First-principles data

r²SCAN gives Sc$_3$Bi$_2$Se in Immm, orthorhombic a volume of 24.9 Å³/atom.

r²SCAN predicts that Hf$_4$AlC$_2$Te in P$\bar{6}$m2, hexagonal has a volume of 17.1 Å³/atom.

SevenNet-l3i5 (machine-learned potential) predicts that body-centered cubic Li has a volume of 20.1 Å³/atom. Experimentally, it has a volume of 21.63 Å³/atom (293 K, diffraction).

HSE gives WPt in Amm2 a volume of 15.2 Å³/atom.